Simulation summary

Compound & Space group & Method & Volume [Å³/atom] & expt. \\
\hline
ordered In$_2$Se$_{0.5}$S$_{2.5}$ & Pmmn & r2SCAN+rVV10 & 24.3 & - \\
In4Sb2O9 & Pbam & r²SCAN & 15.3 & - \\
Fe2SiO4 & Pnma & HSE & 11.0 & volume 10.98 Å³/atom (diffraction) \\
CaNi$_2$Si$_3$ & C2/m & r²SCAN & 14.5 & - \\
ScSbTe$_3$ & R3m & r2SCANh & 32.0 & - \\
KAg2Te2 & I4/mmm & r2SCAN+rVV10 & 28.7 & - \\
ordered InSb$_{0.5}$P$_{0.5}$ & I$\bar{4}$2d & HSE06+D3 & 28.7 & - \\
Mg$_2$Ag$_6$Al & P4$_2$/mnm & r²SCAN & 17.1 & - \\
Dy$_{4}$PbTe$_{3}$ & Cmmm & r²SCAN & 29.5 & - \\
Li$_{24}$RuNb$_7$O$_{32}$ & R3m & PBE0 & 9.2 & - \\
Sc$_{31}$AsO$_{64}$ & Cm & r²SCAN & 10.6 & - \\
PdB$_{26}$N$_{27}$ & P1 & r2SCAN+rVV10 & 9.0 & - \\
NaAuSn & Pnma & r²SCAN & 23.3 & volume 22.83 Å³/atom (diffraction) \\
CNSF$_5$ & Pnma & r2SCAN+rVV10 & 13.3 & volume 14.56 Å³/atom (diffraction) \\
TaNb$_2$W$_2$ & Cmcm & r²SCAN & 17.0 & - \\
NaVO2F2 & P21 & r²SCAN & 12.6 & volume 12.96 Å³/atom (diffraction) \\
Nb$_2$O$_2$F$_3$ & C2/c & r²SCAN & 12.9 & volume 12.79 Å³/atom (296 K, diffraction) \\
magnesium niobate & P2$_1$/c & HSE & 11.4 & MgNb2O6 (Pbcn): volume 11.31 Å³/atom (diffraction) \\
Ba$_{11}$Sr$_4$PdO$_{16}$ & I4/mmm & GGA-PBEsol & 19.2 & - \\
K5CuSb2 & R-3m & r²SCAN & 35.8 & - \\
CoRh$_2$Se$_4$ & C2/m & r²SCAN & 18.6 & - \\
LaAlH$_6$ & R$\bar{3}$m & HSE & 9.6 & - \\
Sr$_2$BiRuO$_6$ & C2/m & r2SCAN+rVV10 & 14.2 & - \\
molybdenum monoboride & I4$_1$/amd & r²SCAN & 10.3 & volume 10.23 Å³/atom (diffraction) \\
Sb4Te3S3 & Cm & optB86b-vdW & 28.5 & - \\
BaZr(AsO$_4$)$_2$ & C2/m & r2SCAN+rVV10 & 15.6 & - \\
Zr4BN3 & I4/mmm & r2SCAN+rVV10 & 12.6 & - \\
nickel(II) telluride & R$\bar{3}$m & r2SCAN+rVV10 & 21.0 & NiTe (P63/mmc): volume 18.15 Å³/atom (diffraction) \\
ZrIr$_2$In$_7$ & I4/mmm & r²SCAN & 21.8 & - \\
HfTa$_2$C$_3$ & Immm & r²SCAN & 11.5 & - \\
AgSb2Te4 & R-3m & r2SCAN+rVV10 & 29.9 & - \\
BaAg$_2$Zn$_3$ & P6/mmm & r²SCAN & 21.1 & - \\